Computed values

Sr2NbGaO6 [Fm-3m] / HSE06@PBE / theoretical VBM–CBM gap 5.3 eV [experiment: Sr2NbGaO6 (I4/m): band gap 3.8 eV (powder, diffuse reflectance)]
CsCl-type LiHg [Pm-3m] / r2SCAN+D3(BJ) / bulk modulus B 41 GPa
CdSnP<sub>2</sub> (cadmium tin diphosphide) [R3m], uniaxial strain ε = -2.4% along [1-100] / PBEsol / ⟨ε<sub>⊥</sub>⟩ 0.900 %
GaAl3O6 [R-3], +1.5% uniaxial strain along [0001] / CHGNet 0.3.0 (machine-learned potential) / V/N 10 Å³/atom
MnPtNi6 [Fm-3m], +2.4% biaxial strain in the (111) plane, other dimensions held / SevenNet-0 (machine-learned potential) / total energy per atom referenced to zero strain 17.45 meV atom⁻¹ / average in-plane stress (tensile positive) 9.418 GPa
SrTiO3 [Pm-3m], on the lattice of SrNbO3 / PBE / average nearest-neighbor distance ⟨d<sub>NN</sub>⟩ 2.199 Å / ⟨d<sub>NN</sub>⟩ (Ti site, 6-fold coordination) 2.031 Å
Hf<sub>2</sub>ZrTiO<sub>8</sub> [P-42m], (001)-plane biaxial strain: -0.75% / PET-OMat-S (machine-learned potential) (remark: without LO-TO splitting) / top zone-centre optical mode 730 cm^-1
TaWS<sub>3</sub>Se [P3m1] / vdW-DF / N(E) within ~0.2 eV of E<sub>F</sub> 0.438 states/eV per atom